Calculated properties

DFT-PBE predicts that the (110) β-MnNi surface (12.2 Å thick film) has an E_vac − EF of 4.38 eV.
DFT-PBE predicts that the (010) CuCoV surface (Imm2) (7.0 Å thick film) has an E_vac − EF of 4.09 eV.
rVV10 gives the (001) C49 titanium disilicide surface (8.9 Å thick film) an E_vac − EF of 4.61 eV. Measurements on TiSi2 (Fddd) find a work function of 3.95 eV.
DFT-PBE predicts that the (11-20) surface of NiFe (R-3m) (5.0 Å film) has an E_vac − EF of 4.27 eV.
DFT-PBEsol gives the (111) AgTi3 surface (Pm-3m) (9.3 Å thick film) an E_vac − EF of 4.26 eV.
DFT-PBE gives the (100) NbTiP2 surface (Imm2) (9.9 Å thick film) an E_vac − EF of 4.57 eV.
DFT (LDA) predicts that a (11-20)-oriented slab of NiPdCo (around 8 Å in thickness) has an E_vac − EF of 4.93 eV.
rev-vdW-DF2 gives the (110) InScN2 surface (P4/mmm) (6.8 Å thick film) (remark: doubtful) an E_vac − EF of 4.13 eV.
DFT-PBEsol gives the (100) NiPdGe2 surface (Pmn2_1) (3.5 Å thick film) an E_vac − EF of 4.88 eV.
DFT-r2SCAN predicts that the (100) TlCu2Se2 surface (I4/mmm) (7.6 Å thick film) has an E_vac − EF of 5.17 eV.
WC gives the (100) surface of ZrTiSi2 (Pmn21) (7.4 Å film) an E_vac − EF of 3.76 eV.
DFT-PBE gives the (010) Pt2GeSi surface (Pmc2_1) (6.0 Å thick film) an E_vac − EF of 4.63 eV.
rev-vdW-DF2 predicts that a sheet of α-AgF2 (Pbca) (1 layer) has an E_vac − EF of 7.38 eV.
DFT (LDA) gives a 2D sheet of Ge4H an E_vac − EF of 4.42 eV.
DFT (LDA) gives the (110) Cu2Ni surface (Fm-3m) (9.4 Å thick film) an E_vac − EF of 5.23 eV.
DFT-PBEsol predicts that the (100) MnP-type platinum monosilicide surface (8.4 Å thick film) has an E_vac − EF of 5.03 eV. Experiment gives PtSi (Pnma) a work function of 5.4 eV (300 K).
DFT-PBE gives the (111) fcc metallic silver surface (4.8 Å thick film) an E_vac − EF of 4.42 eV. In experiments on the (111) surface of Ag (Fm-3m), the work function is 4.72 eV (fcc, (111) face, photoelectric measurement).
DFT-r2SCAN gives the (110) face of elemental lithium (Li) (Im-3m) (7.3 Å thick film) an E_vac − EF of 3.34 eV. When Li (Im-3m) is measured, the work function is 2.93 eV (polycrystal, field emission).
DFT-PBEsol gives a (100)-oriented slab of WTa (around 8 Å in thickness) an E_vac − EF of 4.10 eV.
DFT-PBE predicts that Zr-site vanadium (site 1 of 2) in a sheet of Zr2N2ClBr (1-in-8 replacement) (remark: doubtful) has an E_vac − EF of 5.07 eV.
DFT-PBE predicts that the (111) L12 Pt3Ti surface (9.0 Å thick film) has an E_vac − EF of 5.23 eV. In the lab, it shows a work function of 5.02 eV (single crystal, (111) face, ultraviolet photoelectron spectroscopy).
DFT-PBE predicts that the (111) Zr3Mg surface (Pm-3m) (10.2 Å thick film) has an E_vac − EF of 4.01 eV.
DFT (LDA) predicts that a (110)-oriented slab of AuPd (~10 Å slab cut parallel to {100} of the cubic parent structure, with Ag occupying the outermost Au sites) has an E_vac − EF of 5.27 eV.
DFT-PBEsol gives the (010) Pd2GeSi surface (Pmc2_1) (12.3 Å thick film) an E_vac − EF of 4.36 eV.
DFT-PBE gives the (11-20) WSiC2 surface (P3m1) (6.2 Å thick film) an E_vac − EF of 4.85 eV.
DFT-PBEsol predicts that the (010) ZrHf2CN2 surface (Imm2) (6.8 Å thick film) has an E_vac − EF of 2.61 eV.
DFT (LDA) gives the (10-10) surface of Hf2CH (R-3m) (3.8 Å film) an E_vac − EF of 3.54 eV.
DFT-PBE gives the (010) face of titanium monosilicide (TiSi) (Cmmm) (12.3 Å thick film) an E_vac − EF of 3.59 eV.
DFT-PBEsol predicts that a (110)-oriented slab of gallium monophosphide (GaP) (ca. 10 Å thick, outermost phosphorus exchanged for antimony) has an E_vac − EF of 4.07 eV.
DFT-PBEsol gives the (110) face of niobium monophosphide (NbP) (I4_1md) (3.5 Å thick film) an E_vac − EF of 4.34 eV.
WC gives the (110) Heusler Pd2LiGe surface (Fm-3m) (8.5 Å thick film) an E_vac − EF of 4.29 eV.
DFT-PBEsol predicts that the (11-20) NbTaN2 surface (P-6m2) (5.9 Å thick film) has an E_vac − EF of 4.26 eV.